First-principles data

Task: estimate the r2SCAN result for Rb3OBr (space group Pm-3m).
Answer: high-frequency dielectric constant ε∞ (r2SCAN) 2.81

Q: What does r2SCAN+U give for Mg2CoMoO6 (space group R3)?
A: The cell volume per atom is 10.5 Å3/atom.

Task: estimate the r2SCAN+rVV10 result for Mo3Se2S4 (space group P-62m).
Answer: ρ_calc 5.08 g/cm³, formation energy ΔEcp relative to the most competing phases 26 meV per atom and atomization energy per atom 4.86 eV per atom

Q: What does r2SCAN give for Co2GeO6 (space group C2/m)?
A: The cell volume per atom is 9.4 Å3/atom.

Task: estimate the r2SCAN result for CoNiBeSi (space group P4/nmm).
Answer: ρ_calc 6.66 g/cm³, formation energy ΔEcp relative to the most competing phases 2 meV per atom, atomization energy per atom 4.97 eV per atom and DOS(EF) 0.33 per eV per atom

Task: estimate the a learned potential, harmonic, on a structure that the potential relaxed and DFT didn't result for KCoC4O4 (space group P-4).
Answer: wavenumber of the lowest-lying q = 0 optical phonon computed with an ML potential (negative for an unstable mode) -27 1/cm, ML-potential frequency of the top Gamma-point phonon excluding the LO shift 2042 1/cm, minimum phonon frequency over cell-doubling q-points with a machine-learned interatomic potential (negative values denote imaginary frequencies) -29 1/cm, frequency of the most unstable phonon mode with a machine-learned interatomic potential (negative, or 0 if all modes are stable) -29 1/cm and maximum phonon frequency (machine-learning potential) 2050 1/cm

Task: estimate the r2SCAN+D3 result for XeCl2 (space group P2/c).
Answer: cell volume per atom 39.0 Å3/atom

Task: estimate the r2SCAN result for SrIrSn2 (space group Cmcm).
Answer: line resistivity at 8 nm linewidth and 300 K (square cross-section, r2SCAN) 32.5 μΩ cm

Task: estimate the r2SCAN result for Ti(SCN)2Cl2 (space group P-1).
Answer: ε∞ 5.46

Task: estimate the r2SCAN+rVV10 result for Cs2SrH4 (space group I4/mmm).
Answer: B0 16 GPa

Task: estimate the r2SCAN result for LaTh4Ni4 (space group Immm).
Answer: E_form -0.32 eV per atom

Task: estimate the r2SCAN result for FeOCl-type zirconium nitride bromide.
Answer: cell volume per atom 22.4 Å3/atom
As measured, it has a volume of 21.37 Å³/atom (diffraction).

Task: estimate the full matrix elements in PBEsol, on HSE06's bands result for hexagonal lanthanum sesquioxide (space group P-3m1) (carriers: both).
Answer: full-matrix-element electron mobility 14 cm²/Vs and mobility of holes computed using the full matrix elements 3 cm²/Vs

Task: estimate the r2SCAN result for CsPt2P2 (space group I4/mmm).
Answer: width of the transparency window above the lowest plasmon 0.00 eV, hyperbolic window width ΔE 1.33 eV, C* 18, lightness L* 54, redness (a*) 3 and b* value -17

Task: estimate the r2SCAN result for Cd3CrSe4 (space group P-42m).
Answer: ρ_calc 5.31 g/cm³, atomization energy per atom 2.76 eV per atom and DOS(EF) 0.048 per eV per atom

Task: estimate the r2SCAN result for Rb3NaF4 (space group R-3m).
Answer: E_form -2.84 eV per atom

Task: estimate the anisotropic Eliashberg theory in r2SCAN result for molybdenum tetraboride (space group R-3m).
Answer: superconducting transition temperature from anisotropic Eliashberg theory with the r2SCAN functional 0.0 K

Q: What does r2SCAN give for LiNi2B2 (space group I41/amd)?
A: The ρ_calc is 5.17 g/cm³, the formation energy ΔEcp relative to the most competing phases is 177 meV per atom, the atomization energy per atom is 4.81 eV per atom and the DOS(EF) is 0.33 per eV per atom.

Task: estimate the r2SCAN result for SrPt9Sb2P3 (space group P63/mmc).
Answer: ρ_calc 12.79 g/cm³, formation energy ΔEcp relative to the most competing phases 89 meV per atom, atomization energy per atom 5.11 eV per atom and DOS(EF) 0.34 per eV per atom

Q: What does PBEsol, fully quasi-harmonic give for Zr8MoTc (space group P4/m)?
A: The average linear CTE at 300 K from full quasi-harmonic PBEsol calculations is 7.2 ppm/°C.

Q: What does r2SCAN+rVV10 give for AcSbTe3S (space group P4/nmm) (wavelength: 850, thickness: 10)?
A: The lowest plasma energy Ep over electric-field directions is 0.25 eV, the power reflection coefficient at 850 nm is 73 %, the plasmonic quality factor −ε1/ε2 at 850 nm is 3.94, the lightness L* is 86, the redness (a*) is 1 and the b* value is 6.

Q: What does r2SCAN, averaged at 300 K give for La3Ga5SnO14 (space group P321)?
A: The mean hole effective mass mh* is 4.52 m_e.

Task: estimate the r2SCAN result for ThPtGa (space group P-62m).
Answer: cell volume per atom 21.2 Å3/atom

Q: What does r2SCAN give for KNa3(SO4)2 (space group P-3)?
A: The ρ_calc is 2.75 g/cm³, the formation energy ΔEcp relative to the most competing phases is 4 meV per atom and the atomization energy per atom is 4.32 eV per atom.